Computed values

PtCoO2 (R-3m)
functional: PET-OMat-S (machine-learned potential)
volume: 10.5 Å³/atom

PdMg3 (Pm-3m)
functional: LAK
volume: 18.6 Å³/atom
lab value: PdMg3 (P63cm): volume 19.39 Å³/atom (293 K, diffraction)